Benchmark for KRhF6 (R-3)

Lattice constant a: calculated: r²SCAN 7.41 Å | lab: 7.46 Å (powder XRD)
Lattice constant c: calculated: r²SCAN 7.229 Å | lab: 7.271 Å (single crystal, 158 K, single-crystal XRD); 7.36 Å (powder XRD)